Computed values

ReRuOs2 (space group Pmm2) / r2SCAN / volume: 14 Å³/atom
Li2Mg2O3 (space group P-3m1) / HSE06 / volume: 9 Å³/atom
monoclinic Lu₂AgCuTe₄ (space group No. 10) / r2SCAN+rVV10 / volume: 28 Å³/atom
orthorhombic PtI₂ (platinum diiodide) (space group No. 62) / r2SCAN+D4 / volume: 36 Å³/atom
orthorhombic Pb₂Sb₂O₇ (Naples yellow) (space group No. 46) / r2SCAN / volume: 14 Å³/atom; vs expt.: volume 13.93 Å³/atom (diffraction)
cubic Mo₃Zn (space group No. 223) / r2SCAN / volume: 15 Å³/atom
triclinic KSn(SO₄)F (space group No. 2) / r2SCAN+rVV10 / volume: 16 Å³/atom; vs expt.: volume 16.49 Å³/atom (diffraction)
monoclinic BiB₂O₄F (space group No. 8) / HSE06 / volume: 16 Å³/atom; vs expt.: BiB2O4F (P32): volume 10.52 Å³/atom (diffraction)
trigonal SnBi (space group No. 164) / r2SCAN / volume: 37 Å³/atom
tetragonal lanthanum oxychloride (space group No. 129) / r2SCAN+rVV10 / volume: 19 Å³/atom; vs expt.: volume 19.46 Å³/atom (diffraction)
monoclinic ZnSe₈ (space group No. 5) / r2SCAN+rVV10 / volume: 24 Å³/atom
tetragonal CuBeAlTe₃ (space group No. 122) / r2SCAN / volume: 26 Å³/atom
orthorhombic PdAgPb₂Bi₂ (space group No. 22) / r2SCAN / volume: 25 Å³/atom
Mg2CdAs2 (space group P-3m1) / r2SCAN+rVV10 / volume: 22 Å³/atom
monoclinic Be₂BrF₃ (space group No. 5) / r2SCAN / volume: 16 Å³/atom
orthorhombic SnClF (tin(II) chloride fluoride) (space group No. 19) / r2SCAN+rVV10 / volume: 21 Å³/atom; vs expt.: SnClF (Pnma): volume 22.59 Å³/atom (diffraction)
monoclinic CuHS (space group No. 13) / r2SCAN+D4 / volume: 14 Å³/atom
Rb3Au3Bi2 (space group R-3m) / r2SCAN / volume: 35 Å³/atom
orthorhombic SrHgTl₂ (space group No. 63) / r2SCAN / volume: 30 Å³/atom
tetragonal Os₂AgAu₂Al₃ (space group No. 99) / r2SCAN / volume: 15 Å³/atom
trigonal Li₂CeBr₆ (space group No. 162) / r2SCAN+rVV10 / volume: 28 Å³/atom
NaScTe2 (space group I41/amd) / r2SCAN / volume: 28 Å³/atom
monoclinic BiSBr (bismuth sulfide bromide) (space group No. 12) / r2SCAN+rVV10 / volume: 28 Å³/atom; vs expt.: BiSBr (Pnma): volume 26.00 Å³/atom (diffraction)
rhombohedral HfNb₄SnC₄ (space group No. 160) / r2SCAN / volume: 13 Å³/atom